Crystal  Symmetry  Case  measured  Method  Remark  Result
cubic Ge$_3$P$_4$  #215  -  -  PET-OMat-S (machine-learned potential)  -  formation energy 0.0 eV per atom
1T-SnSe$_2$  #164  +1.5% (0001) biaxial strain  unstrained SnSe2 (P-3m1): volume = 25.64 Å³/atom (diffraction)  r²SCAN+D3(BJ)  -  cell volume per atom 27 Å³/atom
rhombohedral CsAg$_2$RhF$_6$  #148  +0.8% uniaxial deformation along [11$\bar{2}$0]  -  GGA-PBEsol  without LO-TO splitting  highest Γ-point phonon frequency 498 cm-1
tetragonal HfV$_2$Ga$_4$  #139  -  -  SG4  -  density of states N(E) averaged over approximately E$_F$ ± 0.2 eV 0.360 states/eV per atom